Simulation summary

[DFT-PBE] VW₃S₄Te₄ in P3m1: magnetic moment = 0.1 μB/atom
[revTPSS] MoW₂Ge₃Si₃ in I4mm, (001) biaxial strain, ε = -1%: volume = 14 Å³ per atom
[MACE-MPA-0 (machine-learned potential)] Pb₅STe₄ in C2/m: polycrystalline shear modulus in the Voigt-Reuss-Hill approximation = 20.83 GPa, Young's modulus (Voigt–Reuss–Hill average) = 53.14 GPa, Voigt-Reuss-Hill Poisson ratio ν_VRH = 0.275, longitudinal wave speed cL in a polycrystal = 2.940 km/s, shear sound speed (polycrystalline) = 1.637 km/s, Debye temperature from elastic constants = 168.0 K
[rigid-ion Morse (force field)] Zn4GeSiO8 in I-4 (remark: without LO-TO splitting): highest Γ-point phonon frequency = 897 cm-1
[PBE+U] Ni₂SrGe₂O₇ in Cmcm: lattice parameter along the a axis = 13.18 Å, lattice constant b = 7.695 Å, length of lattice vector c = 6.952 Å
[DFT-PBE] MoZrHf₂O₈ in Amm2: magnetic moment = 0.2 μB/atom
[DFT-PBE] gallium phosphide (GaP) in P6₃mc, 10 GPa (remark: without LO-TO splitting): highest Γ-point phonon frequency = 405 cm-1 [lab value: GaP (F-43m) at ambient pressure: highest zone-centre phonon 364.8 cm⁻¹ (far-infrared ellipsometry)]
[DFT (LDA)] sodium arsenide (Na₃As) in P6₃/mmc: volume = 23 Å³ per atom [lab value: volume 25.17 Å³/atom (diffraction)]